Computed values

HSE run on Sc2O3 in R-3c finished: calculated E_g^dir = 6.19 eV, density ρ = 3.94 g/cm^3, ΔE vs. competing phases = 40 meV atom⁻¹; vs observed: Sc2O3 (Ia-3): band gap = 6.3 eV; Sc2O3 (body-centred cubic, Ia-3): density = 3.864 g/cm³
r2SCAN+U run on Ga2 Mo3 O12 in Pbcn, #60 finished: calculated E_g^dir = 4.32 eV